orthorhombic Li2RbCsSi4 (Imma) by HSE06 hybrid DFT -> calculated min. direct gap 1.32 eV
TlSrLaCuO5 (Aem2) by r2SCAN meta-GGA -> calculated min. direct gap 0.99 eV
trigonal AlSrGeH (P3m1) by HSE06 hybrid DFT -> calculated min. direct gap 1.80 eV, ρ_calc 4.03 g/cc, energy relative to competing phases -61 meV atom⁻¹
rhombohedral RhNaF6 (R-3) by HSE06 hybrid DFT -> calculated min. direct gap 2.04 eV
orthorhombic As2SO6 (P21212) by HSE06 hybrid DFT -> calculated min. direct gap 6.01 eV
trigonal Sr2SI2 (P-3m1) by HSE06 hybrid DFT -> calculated min. direct gap 4.49 eV
monoclinic Sb2Te2Se (P21/m) by r2SCAN+rVV10 -> calculated min. direct gap 0.51 eV [measured: Sb2Te2Se (alloy, R-3m): band gap = 0.24 eV (300 K, infrared transmission)]
rhombohedral ordered Sn0.2Ge0.8Te (R3m) by GGA-PBEsol -> calculated min. direct gap 0.44 eV
tetragonal BeMgO2 (P-4m2) by r2SCAN meta-GGA -> calculated min. direct gap 5.24 eV
rhombohedral Ti2Lu2Ba4O11 (R32) by HSE06 hybrid DFT -> calculated min. direct gap 5.74 eV, ρ_calc 6.28 g/cc
trigonal Au3TlSe2 (P-3m1) by HSE06 hybrid DFT -> calculated min. direct gap 1.66 eV
monoclinic BeCN2 (Cm) by r2SCAN+rVV10 -> calculated min. direct gap 4.32 eV
monoclinic SnCsI3 (C2/m) by HSE06 hybrid DFT -> calculated min. direct gap 3.07 eV
Hg2O (C2/c) by HSE06 hybrid DFT -> calculated min. direct gap 1.77 eV
monoclinic LiNaCs3F5 (Cm) by r2SCAN0 -> calculated min. direct gap 9.11 eV, ρ_calc 4.38 g/cc, energy relative to competing phases 35 meV atom⁻¹
cubic TaNa3S4 (P-43m) by HSE06 hybrid DFT -> calculated min. direct gap 4.41 eV, ρ_calc 1.90 g/cc
alpha-B6O by HSE06 hybrid DFT -> calculated min. direct gap 2.80 eV
orthorhombic NaH2PO4 (Fdd2) by HSE06 hybrid DFT -> calculated min. direct gap 7.67 eV
tetragonal CsICl4 (I4/mcm) by HSE06 hybrid DFT -> calculated min. direct gap 3.55 eV
rhombohedral CrO2H (R3m) by GGA-PBE -> calculated min. direct gap 1.92 eV
tetragonal AgKSe (P4/nmm) by GGA-PBE -> calculated min. direct gap 0.46 eV
BaBiAuO2 (Cmcm) by HSE06 hybrid DFT -> calculated min. direct gap 2.30 eV
Cu2MgTiO4 (C2/m) by HSE06 hybrid DFT -> calculated min. direct gap 2.15 eV
monoclinic K4As2O7I2 (C2) by HSE06 hybrid DFT -> calculated min. direct gap 3.10 eV
tetragonal ZnAgKTe2 (I-4m2) by HSE06 hybrid DFT -> calculated min. direct gap 1.70 eV
monoclinic HfTeSe (C2/m) by HSE06 hybrid DFT -> calculated min. direct gap 0.56 eV
orthorhombic Pb2BF7 (Fdd2), no spin by GGA-PBE -> calculated min. direct gap 5.29 eV
low-cristobalite AlPO4 (C2221) by GGA-PBE -> calculated min. direct gap 5.46 eV
HeAlF3 (Fd-3m) by HSE06 hybrid DFT -> calculated min. direct gap 11.77 eV
RbFeCl4 (Cmcm) by r2SCAN+U -> calculated min. direct gap 1.88 eV
tetragonal AlNaSiS4 (I-4) by HSE06 hybrid DFT -> calculated min. direct gap 5.14 eV, ρ_calc 2.05 g/cc, energy relative to competing phases 27 meV atom⁻¹
rhombohedral Ba2SrP2O8 (R3m) by HSE06 hybrid DFT -> calculated min. direct gap 7.33 eV